First-principles data

- KO [Cmce], -1.5% uniaxial strain along [100]: B1WC (remark: doubtful: the k-points may have missed a band edge, or a crossing of bands) theoretical minimum direct energy gap 4.132 eV
- Cd3Mg2S3Se2 [Imm2]: r2SCAN+rVV10 theoretical minimum direct energy gap 1.816 eV
- CdMg5S2Se4 [P1]: revM11 theoretical minimum direct energy gap 8.103 eV
- SrTiV2O8 [P-3m1], +3.6% biaxial strain in the (11-20) plane: HSE06 theoretical minimum direct energy gap 3.692 eV, strain energy per atom 13.88 meV per atom, average in-plane stress (tensile positive) 4.282 GPa
- In3ScC3 [P6_3/mmc], on the lattice of ScGa3C3: GW (G0W0 from HSE06) theoretical minimum direct energy gap 1.494 eV
- Al2GaInN4 [P3m1]: evGW0@r2SCAN theoretical minimum direct energy gap 2.518 eV
- MoCa2SrN4 [Pmn2_1]: r2SCANh theoretical minimum direct energy gap 3.699 eV, 50th-percentile optical transition energy 6.916 eV
- N [Immm]: LAK theoretical minimum direct energy gap 8.104 eV; vs lab value: N2 (Pa-3): optical gap = 8.5 eV (film, 6 K, VUV absorption)
- Rb2GeCl4 [C2/m], on the lattice of Rb2SnCl4: RS-DDH theoretical minimum direct energy gap 5.009 eV
- LaSb2O4Cl [P4/mmm]: HSE12 theoretical minimum direct energy gap 2.811 eV
- Hg2CdMgSe4 [P-1], +2.4% biaxial strain in the (010) plane: HSE06 theoretical minimum direct energy gap 2.088 eV
- TaGaPb4O8 [Cmmm], on the lattice of Ba4GaTaO8: mBJ theoretical minimum direct energy gap 2.941 eV
- BaSbO3 [C2/m], on the lattice of BaBiO3: PBEsol theoretical minimum direct energy gap 1.571 eV; vs lab value: unstrained BaSbO3 (breathing-distorted cubic perovskite, Fm-3m): smallest direct gap = 2.54 eV (powder, 300 K, diffuse reflectance spectroscopy)
- HfAu3NaTe4 [P-43m], +3.6% biaxial strain in the (001) plane: TASK theoretical minimum direct energy gap 1.272 eV
- cesium metaniobate (CsNbO3) [P4mm]: HSE06 theoretical minimum direct energy gap 3.930 eV
- He [Im-3m], at 2 GPa: r2SCAN+D3(BJ) theoretical minimum direct energy gap 20.59 eV
- BrI [Cmcm], -2% biaxial strain in the (001) plane: HSE06+D3 theoretical minimum direct energy gap 2.479 eV, strain energy per atom 0.947 meV per atom, average in-plane stress (tensile positive) -0.135 GPa
- xenon (Xe) [Im-3m], at 1.5 GPa: LDA theoretical minimum direct energy gap 5.810 eV; vs lab value: Xe (Fm-3m) at ambient pressure: band gap = 9.28 eV (experimental value quoted from Haensel et al.)
- diindium trisulfide (In2S3) [P2_1/m]: HSE06 theoretical minimum direct energy gap 2.311 eV; vs lab value: In2S3 (β, tetragonal, spinel type, I41/amd): smallest direct gap = 2.03 eV
- Al5P4Sb [R3m], +1.5% uniaxial strain along [0001], other dimensions held: r2SCAN theoretical minimum direct energy gap 1.122 eV
- AlGa4AsP4 [Imm2], +4.5% shear strain between [100] and [010]: HSE06 theoretical minimum direct energy gap 2.096 eV, strain energy per atom 5.078 meV per atom, shear stress 1.730 GPa
- thallium(I) hexafluoroantimonate (TlSbF6) [R-3]: HSEsol theoretical minimum direct energy gap 5.497 eV, hole effective mass (harmonic mean over directions) 3.467 m₀
- CsKBa2Sb2 [P-6m2]: r2SCAN theoretical minimum direct energy gap 1.063 eV
- Hf2N2O [C2/m]: HSE06 theoretical minimum direct energy gap 3.411 eV